Calculated properties

Task: estimate the DFT-r2SCAN result for AlIrNb (P6̄2m).
Answer: volume 16 Å³ per atom

Task: estimate the DFT-r2SCAN result for AsLiMnRu (Cmme).
Answer: largest atomic moment 3.79 μB, magnetisation 0.69 T, size of the spin polarisation at Fermi level 30 % and lead of parallel spins over the best other order 21 meV per magnetic atom

Q: What does r²SCAN+U give for Na2CaV2O6 (I4/mmm)?
A: The volume is 12 Å³ per atom.

Task: estimate the r²SCAN+rVV10 result for cubic BaZrO3 (Pm-3m).
Answer: formation energy -3.7 eV per atom
Measurements on it find a formation enthalpy of -423.2 kcal/mol (298 K).

Q: What does DFT-r2SCAN give for Lu3O4Cl (Cmcm)?
A: The formation energy is -3.6 eV per atom.

Q: What does DFT-r2SCAN give for CsNi₂Te₂ (I4/mmm) (remark: the magnetic order is undecided)?
A: The net magnetic moment is 0.3 μB per atom.

Task: estimate the DFT-HSE06 result for CsF₇SrTh (Amm2).
Answer: calculated least direct gap 7.73 eV, density 4.55 g/cm³ and energy above competing phases 53 meV/atom

Q: What does DFT-r2SCAN give for GdInZn₂ (Pmma)?
A: The volume is 20 Å³ per atom.

Q: What does r²SCAN+U+rVV10 give for Cl₆LiMoRb₂ (R3) (remark: the magnetic order is undecided)?
A: The largest atomic moment is 2.12 μB, the magnetisation is 0.05 T and the lead of parallel spins over the best other order is -46 meV per magnetic atom.

Q: What does DFT-PBE give for Zn2SiS4 (Pc)?
A: The formation energy is -0.7 eV per atom.

Q: What does r²SCANh give for BaO₆Pa₂ (P3̄m1)?
A: The net magnetic moment is 0.0 μB per atom.

Task: estimate the DFT-r2SCAN result for tetragonal O₅PV₂.
Answer: volume 11 Å³ per atom

Task: estimate the DFT-PBE result for Mg2Hf3Ta2O13 (C2/m).
Answer: density 7.08 g/cm³, energy above competing phases 61 meV/atom and cohesive energy 7.02 eV/atom

Q: What does r²SCAN+U+rVV10 give for Tl₂MnF₅·H₂O (Cmcm)?
A: The density is 6.33 g/cm³ and the energy above competing phases is -18 meV/atom.

Task: estimate the r²SCAN+U result for InO₃Ti (R3̄) (no spin).
Answer: formation energy -2.4 eV per atom

Task: estimate the r²SCAN+U result for Na₃O₁₃W₄ (I4/mmm) (no spin).
Answer: volume 12 Å³ per atom

Q: What does DFT-PBE give for S₄SiSr₂ (P2₁)?
A: The calculated least direct gap is 3.31 eV.
In the lab, S4SiSr2 (P21/m) shows an optical gap of 4.35 eV (roughly, the onset of absorption, at an unstated temperature, by diffuse reflectance, on a powder).

Q: What does DFT-r2SCAN give for SmFeO₃ (samarium ferrite) (R3c) (remark: 4f moments left out)?
A: The net magnetic moment is 0.0 μB per atom.
Measurements on SmFeO3 (orthoferrite, Pnma) find a saturation moment per atom of 0.0082 μB (in a saturating field, weak ferromagnetic moment of canted antiferromagnet).

Task: estimate the DFT-r2SCAN result for Cr₂Ni₂O₁₁Sr₄ (C2/m).
Answer: volume 13 Å³ per atom

Task: estimate the DFT-r2SCAN result for B₂Co₂ReW (Pmc2₁).
Answer: net magnetic moment 0.0 μB per atom

Task: estimate the DFT-r2SCAN result for RbNbWO6 (Ima2).
Answer: formation energy -2.6 eV per atom

Task: estimate the r²SCAN+U result for Ni2CoO4 (Pmma).
Answer: largest atomic moment 2.72 μB, magnetisation 0.00 T and lead of parallel spins over the best other order -114.9 meV per magnetic atom

Q: What does DFT-HSE06 give for BiIrS₃ (Pnma)?
A: The calculated least direct gap is 1.83 eV.

Task: estimate the r²SCAN+rVV10 result for GaTaO4 (C2/m).
Answer: net magnetic moment 0.0 μB per atom